Computed values

PET-OMat-S (machine-learned potential) predicts that BaSrCl4 (P4/mmm, no. 123) has a formation energy per atom of -2.71 eV/atom. PBE predicts that hafnium(IV) nitride (Fd-3m, no. 227) has a calculated widest DOS gap near the Fermi level EF of 0.873 eV and a calculated energy gap between occupied and unoccupied states of 0.873 eV. In experiments on Hf3N4 (cubic (c-Hf3N4), I-43d), the band gap is 1.8 eV. MACE-MPA-0 (machine-learned potential) predicts that the neutral H interstitial in SrCaCu10 (P6/mmm, no. 191) (supercell size: 36 atoms, reference: pure elements) has a formation energy of -0.03 eV. PBE gives Sn4S6TeSe (R3m, no. 160) a K0 of 35 GPa. PBE predicts that Cu3Au-type ZnPt3(111) surface (4.5 Å thin film) has an E_vac − EF of 5.30 eV. PBEsol gives CoCu(11-20) surface (P-6m2, no. 187) (4.9 Å thin film) an average DOS within approximately ±0.2 eV of the Fermi level of 1.152 states/eV per atom, a spin polarization near the Fermi level of -65.03 % and a largest on-site spin moment of 1.892 Bohr magnetons. PBE gives GaBP2 (P-4m2) a volume per atom of 15.9 Å³ per atom. HSE06 predicts that a two-dimensional structure of antimony telluride (R-3m, no. 166) (2 monolayers) has a calculated Eg (direct) of 0.659 eV. PBEsol gives a Sb atom occupying a Bi lattice site in CsBi2 (Fd-3m, no. 227) (Sb doping level: 25%) (remark: doubtful: the k-mesh, or the interpolation on it, may be too coarse) a lattice constant a of 9.549 Å, a ⟨dNN⟩ (dopant site, 6-fold coordination) of 3.296 Å and a relative variation of the volume per atom of -3.073 %. PBEsol gives face-centered cubic nickel(001) surface (10.4 Å thin film) an E_vac − EF of 5.05 eV. In the lab, it shows a work function of 5.22 eV ((001) face). LDA gives a Pb atom occupying an Ag lattice site in RbAgO (I4/mmm, no. 139) (1/12 substitution) (remark: doubtful: it includes the strain energy of another functional's geometry) a substitution energy E_sub of 0.40 eV. PBE gives half-Heusler ScAuSn(110) surface (4.6 Å thin film) an average nearest-neighbor distance of 2.729 Å, a slab thickness d between the centres of the outermost atoms of 2.575 Å and a closest atom–atom distance of 2.648 Å. r2SCAN+D4+SOC predicts that a S atom occupying a P lattice site (site 2 of 2) in Ga5P2As3 (R3m, no. 160) (1/8 substitution) (remark: doubtful: it includes the strain energy of another functional's geometry) has a substitution energy E_sub of 0.56 eV. PBEsol predicts that tetragonal perovskite SRO (I4/mcm, no. 140) has an average DOS within approximately ±0.4 eV of the Fermi level of 0.563 states/eV per atom, a spin polarization near the Fermi level of -20.24 % and a largest on-site spin moment of 1.189 Bohr magnetons. Measurements on SrRuO3 (Pnma) find an ordered moment of 1.4 μB (for Ru, at a low temperature, by neutron diffraction, on a powder). PBEsol predicts that α-quartz silica(0001) surface (P3_121, no. 152) (7.3 Å thin film) has a calculated band gap Eg of 3.58 eV. When bulk SiO2 (quartz, P3121) is measured, the band gap is 9.0 eV (approximate). PBE gives TiNbCN(11-20) surface (R3m, no. 160) (7.7 Å thin film) an E_vac − EF of 3.51 eV.